Computed values

* In3AlAs2Sb2 (Cmm2), -1% uniaxial strain along [010]: SevenNet-l3i5 (machine-learned potential) volume 31 Å³ per atom
* rhombohedral SrAlInSnO6 (R3): r2SCAN50 volume 12 Å³ per atom
* triclinic Mg4Hg2Te5S (P1): PBEsol volume 32 Å³ per atom
* orthorhombic Ti5Al (Cmmm): r²SCAN volume 17 Å³ per atom
* tetragonal LuNa2GaS4 (I-4): r²SCAN volume 26 Å³ per atom
* hexagonal Ta4Nb3 (P6/mmm): r²SCAN volume 18 Å³ per atom
* monoclinic BaAuAgSnGe (C2): HSE06 volume 25 Å³ per atom
* monoclinic NaAgSeTe2 (C2/c): PET-OMat-S (machine-learned potential) volume 31 Å³ per atom
* tetragonal K2MgGeS4 (I-42m): MS-B86bl volume 26 Å³ per atom
* orthorhombic TaNb2 (Cmcm): HSE06 volume 18 Å³ per atom
* tetragonal ScTi2Si2 (P4/mbm): optB88-vdW volume 16 Å³ per atom
* orthorhombic TiMoGe (Pmm2): PBEsol volume 15 Å³ per atom
* CuAgS (C2/m): HSE06+D3(BJ) volume 16 Å³ per atom [lab value: CuAgS (Pmc21): volume = 17.58 Å³/atom (13 K, diffraction)]
* monoclinic Sc4SeS5 (Pm): vdW-DF2 volume 24 Å³ per atom
* α-Pt2Si: HSE06 volume 15 Å³ per atom [lab value: volume = 15.49 Å³/atom (diffraction)]
* tetragonal KRbRuSe2Cl4 (I-4m2): PBEsol volume 25 Å³ per atom
* PdTeIBr (P21/m): r2SCAN+D3(BJ) volume 29 Å³ per atom
* tetragonal Mg4La2AlInO2 (I4/mmm): MACE-MPA-0 (machine-learned potential) volume 20 Å³ per atom
* orthorhombic Li3Zr3PdPt2Ga3 (Imm2): MS-B86bl volume 16 Å³ per atom
* monoclinic ZrTi2Se3H3I3 (Cm): PET-OMAD-S+D3(BJ) (machine-learned potential) volume 18 Å³ per atom
* NbRuPt2 (P4/mmm): HISS+SOC volume 15 Å³ per atom
* SnC (P3m1): MACE-MPA-0 (machine-learned potential) volume 16 Å³ per atom
* rhombohedral Rb3YI6 (R-3): LAK volume 51 Å³ per atom
* Cu2O (Pn-3m): r2SCAN+D3(BJ)-ATM volume 13 Å³ per atom [lab value: volume = 12.97 Å³/atom (diffraction)]